First-principles data

TaAu (P4/nmm, No. 129)
functional: DFT (LDA)
density of states within about 0.2 eV of the Fermi level: 0.976 states/eV per atom
mean Fermi velocity: 2.989 10⁵ m/s

AlInSSe2 (Cc)
functional: DFT (LDA)
hole mass (harmonic mean over directions): 0.534 m_e
energy of mixing from Al2SSe2 and In2SSe2 in the Cc structure: 4.342 meV/atom

WC-type HfS, (11-20) biaxial strain, ε = -2.4%
functional: PET-MAD-S 1.6 (machine-learned potential)
volume: 16.6 Å³ per atom

ZrHfNi2Ge4 (P4mm, No. 99)
functional: SCAN+rVV10
remark: doubtful: it includes the strain energy of another functional's geometry
energy of formation: -0.63 eV per atom

VMo3Cu4Al4 (I4mm), at 4 GPa
functional: DFT-PBEsol
volume: 13.4 Å³ per atom

BaAg2Si2 (I4/mmm, No. 139)
functional: DFT-r2SCAN
energy of formation: -0.27 eV per atom

TaNb3C2P2 (P3m1, No. 156)
functional: DFT-HSE06
volume: 13.4 Å³ per atom

SrO2 (Cmcm, No. 63), uniaxial strain ε = -3% along [100]
functional: r²SCAN+D4
computed band gap: 3.05 eV

AuBr3 (P-1, No. 2)
functional: rVV10
lowest optical phonon at the zone centre (negative if imaginary): 42.86 cm⁻¹

RbAg2H2F (I4/mmm, No. 139)
functional: rSCAN
hole mass (harmonic mean over directions): 0.245 m_e

LaLiZn2Al (Imm2)
functional: AM05
density of states within about 0.2 eV of the Fermi level: 0.800 states/eV per atom

HfS3 (P21/m), +1.5% uniaxial strain along [010]
functional: HSE06+D3
computed band gap: 2.02 eV
experiment: unstrained HfS3 (monoclinic P2_1/m, P21/m): band gap = 2.45 eV (single crystal, UV-VIS absorption)

Si4GeC3 (P-43m, No. 215), (001) biaxial strain, ε∥ = +1.6%, ε⊥ = 0
functional: optB88-vdW
density of states within about 0.2 eV of the Fermi level: 0.097 states/eV per atom
energy relative to the unstrained cell: 7.140 meV/atom
mean in-plane stress, positive in tension: 5.407 GPa

Na2GaI3 (Immm, No. 71)
functional: DFT-r2SCAN
lowest optical phonon at the zone centre (negative if imaginary): 36.28 cm⁻¹
mean electronic relative permittivity: 4.375
long-wavelength refractive index (mean over directions): 2.092

CsRbLiSb (P2_1/m, No. 11)
functional: DFT-PBEsol
computed band gap: 0.94 eV

MgScPtCu (F-43m)
functional: AM05
remark: doubtful: it includes the strain energy of another functional's geometry
energy of formation: -0.64 eV per atom

Ba2CuS3 (Immm, No. 71)
functional: optB88-vdW
energy of formation: -1.82 eV per atom

KCoO2 (P4/nmm, No. 129), (001) biaxial strain, ε∥ = +2%, ε⊥ = 0
functional: B3LYP
remark: not the ground state
net moment: 1.00 μB per atom

Ba2HFBr2 (P-4m2)
functional: vdW-DF2
energy of formation: -2.61 eV per atom

MgTlSbCl6 (P312, No. 149)
functional: PET-OMat-S (machine-learned potential)
bulk modulus: 16 GPa

LaYCo (Immm, No. 71), at 2 gigapascals
functional: DFT-PBEsol
lowest optical phonon at the zone centre (negative if imaginary): 59.47 cm⁻¹

Pd4Zn2InSn (P4/mmm, No. 123)
functional: PET-OMAD-S (machine-learned potential)
remark: without LO-TO splitting
top optical phonon: 192 cm⁻¹

PdAuIn2 (Fm-3m, No. 225)
functional: BEEF-vdW
lowest optical phonon at the zone centre (negative if imaginary): 67.66 cm⁻¹

Zr2SiAsTe2 (P-4m2), +1.5% biaxial strain in the (001) plane
functional: r²SCAN+D3(BJ)
lowest optical phonon at the zone centre (negative if imaginary): 68.17 cm⁻¹